## CuAu-ordered Al$_{0.5}$Ga$_{0.5}$N, 1 + 1 superlattice
PBE results
conduction-band effective mass: 0.24 m0

## CuCo in P4/mmm, 1 + 1 superlattice
EAM (force field) results
Voigt–Reuss–Hill shear modulus: 61.83 GPa
E$_{VRH}$: 162.6 GPa
Poisson's ratio (Hill): 0.315
v$_{L}$ (polycrystal): 5.075 km s⁻¹
S-wave velocity of the polycrystalline material: 2.636 km s⁻¹
θ$_{D}$ from elastic constants: 389.9 K

## SnSe$_{2}$ (stannic selenide), two-dimensional structure, two layers, parallel, Se over Se
r2SCAN+D3(BJ) results
electron affinity χ: 5.27 eV

## Zn$_{2}$Cd$_{4}$Se$_{3}$S$_{3}$ in Pm, 1 + 1 superlattice
PBEsol results
directionally averaged hole effective mass (harmonic mean): 0.224 m0

## GaAl$_{2}$Sb$_{3}$ in I-4m2
PBE results
formation enthalpy: -0.16 eV atom⁻¹

## SnZrSe$_{2}$S$_{2}$ in P2/m, 2 + 2 superlattice
r2SCAN+D3(BJ) results
atomic volume: 24.6 A^3/atom

## CaH$_{2}$ (calcium dihydride) in Fm-3m
PBE results
v$_{L}$ (polycrystal): 7.050 km s⁻¹
S-wave velocity of the polycrystalline material: 4.314 km s⁻¹
θ$_{D}$ from elastic constants: 595.9 K

## ordered Cd$_{0.25}$Mg$_{0.25}$Zn$_{0.5}$Se$_{0.5}$S$_{0.5}$ in P3m1, 2 + 2 superlattice
revPBE results
directionally averaged hole effective mass (harmonic mean): 0.394 m0

## CuAgTi$_{2}$ in P4mm
PBE results
formation enthalpy: -0.08 eV atom⁻¹

## ordered Hf$_{0.5}$Zr$_{0.5}$TaSe$_{4}$ in P2/m
LDA results
theoretical band gap E$_{g}$: 0.00 eV

## ordered Al$_{0.5}$In$_{0.25}$Ga$_{0.25}$P$_{0.5}$As$_{0.5}$ in P3m1, 3 + 3 superlattice
PBE results
directionally averaged hole effective mass (harmonic mean): 0.281 m0

## ordered Si$_{0.5}$Ge$_{0.5}$ in Pmma, 2 + 2 superlattice
PBE results
density ρ: 3.814 g/cm^3
mean nearest-neighbour distance: 2.404 Å
a: 3.957 Å
cell parameter along the b axis: 3.963 Å
lattice constant c: 5.592 Å
mean Si–neighbor distance (4 nearest neighbors): 2.404 Å

## AgAlTe2 in I-42d
r2SCAN results
a: 6.375 Å
lattice constant c: 12.10 Å
density ρ: 5.269 g/cm^3
mean nearest-neighbour distance: 2.676 Å
mean Al–neighbor distance (4 nearest neighbors): 2.635 Å
measured: a = 6.309, c = 11.85 Å (chalcopyrite, 298 K)

## ordered Mg$_{0.25}$Cd$_{0.25}$Hg$_{0.5}$Te in Pm, 1 + 1 superlattice
PBE results
conduction-band effective mass: 0.03 m0

## BiAg$_{2}$Li$_{4}$Sb in P-4m2, 2 + 2 superlattice
r2SCAN results
formation enthalpy: -0.46 eV atom⁻¹

## ordered CuTa$_{0.5}$Nb$_{0.5}$O$_{3}$ in R32, 2 + 2 superlattice
LDA results
remark: doubtful
directionally averaged hole effective mass (harmonic mean): 2.817 m0

## ordered Zn$_{0.25}$Cd$_{0.25}$Hg$_{0.5}$S$_{0.5}$Te$_{0.5}$ in P3m1, 1 + 1 superlattice
LDA results
formation enthalpy: -0.30 eV atom⁻¹

## MoSe2, sheet
PET-OMAD-S (machine-learned potential) results
remark: doubtful: it includes the strain energy of another functional's geometry
formation enthalpy: -0.70 eV atom⁻¹

## ordered In$_{0.75}$Al$_{0.25}$P in Cm
revPBE results
theoretical band gap E$_{g}$: 0.97 eV
measured: In0.75Al0.25P (alloy, P63mc): band gap = 2.05 eV (nanostructure, 300 K, cathodoluminescence)

## ordered NiSb$_{0.25}$P$_{0.25}$As$_{0.5}$ in Pmm2, 2 + 2 superlattice
PBEsol results
atomic volume: 14.2 A^3/atom

## Co$_{3}$SiGe in P-6m2, 3 + 3 superlattice
PBEsol results
magnetization M: 0.32 μB/atom

## MgCl$_{2}$ (anhydrous magnesium chloride), two-dimensional structure, two layers, parallel, Cl over Cl
r2SCAN+D4 results
theoretical band gap E$_{g}$: 6.81 eV

## WFe2Al in Fm-3m
r2SCAN results
remark: doubtful: it includes the strain energy of another functional's geometry
formation enthalpy: -0.03 eV atom⁻¹

## MoSeTe, two-dimensional structure, two layers, turned 180°, Se over Te
HSE06 results
remark: doubtful
electron affinity χ: 3.30 eV

## ordered Hf$_{0.5}$Ti$_{0.5}$VSi$_{4}$ in Amm2
SevenNet-l3i5 (machine-learned potential) results
formation enthalpy: -0.47 eV atom⁻¹

## HfSiO4 in F-43m
PBE results
formation enthalpy: -3.09 eV atom⁻¹
measured: HfSiO4 (hafnon (zircon structure), I41/amd): formation enthalpy = -3.5422 eV/atom (298 K, drop solution calorimetry)

## NbZrHfN$_{3}$ in P3m1
PET-OMat-S (machine-learned potential) results
Voigt–Reuss–Hill shear modulus: 120.6 GPa
E$_{VRH}$: 312.4 GPa
elastic stiffness coefficient c$_{11}$: 401.6 GPa
elastic stiffness coefficient c$_{12}$: 156.6 GPa
elastic stiffness coefficient c$_{13}$: 203.5 GPa
elastic stiffness coefficient c$_{33}$: 363.2 GPa

## Ga$_{2}$InAsSb$_{2}$ in P3m1
PBE+D3 results
atomic volume: 29.6 A^3/atom

## PtPdCs$_{4}$C$_{4}$ in P-3m1, 1 + 1 superlattice
PBE results
formation enthalpy: -0.08 eV atom⁻¹

## Bi$_{2}$SeTe$_{2}$, two-dimensional structure, two layers, turned 180°, Te over Te
LDA results
interlayer binding energy E$_{b}$ of the two sheets: 0.107 J m⁻²

## Ta2HfNbV2C4 in Pm, 1 + 1 superlattice
MS2 results
electronic DOS in a window of about ±0.4 eV centered on the Fermi energy: 0.309 states/eV per atom

## ordered RhSi$_{0.5}$Ge$_{0.5}$ in Pmc2$_{1}$, 1 + 1 superlattice
PBE results
electronic DOS in a window of about ±0.4 eV centered on the Fermi energy: 0.381 states/eV per atom